W$_{5}$B$_{21}$ (P6$_{3}$/m) / vdW-DF3-opt2 / polycrystalline shear modulus G 242 GPa / isotropic modulus of elasticity E 568 GPa / aggregate Poisson's ratio 0.171
orthorhombic perovskite strontium plumbate, structure from r2SCAN relaxation / PBEsol-1/2 / calculated smallest direct band-gap energy E$_{g}$,dir 1.60 eV [measured: band gap 1.76 eV (optical)]
hexagonal Laves phase Fe$_{2}$Sc (P6$_{3}$/mmc) / r²SCAN0 / spin moment per Sc atom 0.89 μ_B / spin moment per Fe atom 3.15 μ_B
rutile-type manganese(II) fluoride / BEEF-vdW (remark: without LO-TO splitting) / maximum zone-center phonon frequency (no LO-TO splitting) 437 cm⁻¹ [measured: highest zone-centre phonon 476 cm⁻¹ (polarized Raman scattering at room temperature)]
LiGdF4 (I41/a) / HSE06+D3 / low-frequency dielectric constant 7.9
bcc Fe (Im-3m) / DFT-r2SCAN / unit cell dimension a 2.866 angstrom [measured: a = 2.86 Å (bcc, 298 K)]
marcasite-type RuSb2 (Pnnm) / revPBE+D3 / longitudinal sound speed 5.20 km s⁻¹ / shear wave velocity 3.06 km s⁻¹ / T$_{Debye}$ 363 K [measured: Debye temperature 359 K (single crystal, calorimetric, specific heat)]
Sr2Bi2O5 (Pnma) / rVV10 / unit cell dimension a 14.464 angstrom / cell parameter along the b axis 6.248 angstrom / lattice constant c 7.699 angstrom [measured: a = 14.293, b = 6.172, c = 7.651 Å (XRD, on the paper's own axes)]
chalcopyrite CdGeAs2 (I-42d) / r²SCAN0 / calculated E$_{g}$ 1.36 eV [measured: band gap 0.53 eV (0 K)]
half-Heusler zirconium nickel tin / DFT-PBEsol / unit cell dimension a 6.069 angstrom [measured: a = 6.103 Å (half-Heusler, single crystal, 300 K, X-ray diffraction)]
chalcopyrite silver aluminium sulfide / DFT-HSE06 / unit cell dimension a 5.738 angstrom / lattice constant c 10.399 angstrom [measured: a = 5.7, c = 10.26 Å (chalcopyrite, 298 K)]
NdFeO3 (Pnma) / r²SCAN+U / unit cell dimension a 5.620 angstrom / cell parameter along the b axis 7.786 angstrom / lattice constant c 5.458 angstrom [measured: a = 3.87 Å (perovskite, cubic or pseudocubic cell, on the paper's own axes)]